First-principles data

- magnesium germanium arsenide (I$\bar{4}$2d): PBEsol average volume per atom 24.6 Å^3/atom
- LaGaAl (P$\bar{6}$m2): PBEsol average volume per atom 23.8 Å^3/atom
- MgPt$_2$In (I4/mmm), under biaxial strain of -1.5% in the (001) plane: HSE06 average volume per atom 16.2 Å^3/atom
- Cs$_2$SnCl$_4$Br$_2$ (I4/mmm): r2SCAN average volume per atom 33.7 Å^3/atom
- InGaS$_2$ (P2$_1$/m), under biaxial strain of +1.6% in the (010) plane: MACE-MPA-0 (machine-learned potential) average volume per atom 31.7 Å^3/atom
- Al$_4$PN$_2$Sb (P$\bar{4}$m2): r2SCAN-L average volume per atom 16.0 Å^3/atom
- HfIn$_2$Tl (I$\bar{4}$m2): PET-OMat-S (machine-learned potential) average volume per atom 23.4 Å^3/atom
- PtHgS$_2$ (P3m1): r2SCAN average volume per atom 23.8 Å^3/atom
- CdO (Pm-3n): LDA average volume per atom 19.2 Å^3/atom; vs measured: CdO (Fm-3m): volume 12.94 Å³/atom (diffraction)
- MgZn4O5 (R-3m): LDA average volume per atom 9.3 Å^3/atom
- half-Heusler ErPdBi: PBEsol average volume per atom 24.4 Å^3/atom
- RbCdYBr6 (P312): r2SCAN average volume per atom 38.1 Å^3/atom
- Ag2ZnGeSe4 (I-4): MS2 average volume per atom 24.6 Å^3/atom
- PtSe$_2$I$_6$ (P$\bar{1}$): PET-OMat-S+D3(BJ) (machine-learned potential) average volume per atom 34.9 Å^3/atom
- SrCuAs (P63/mmc): r2SCAN average volume per atom 22.4 Å^3/atom
- Nb$_4$InGeN$_2$ (P$\bar{6}$m2): PBEsol average volume per atom 14.6 Å^3/atom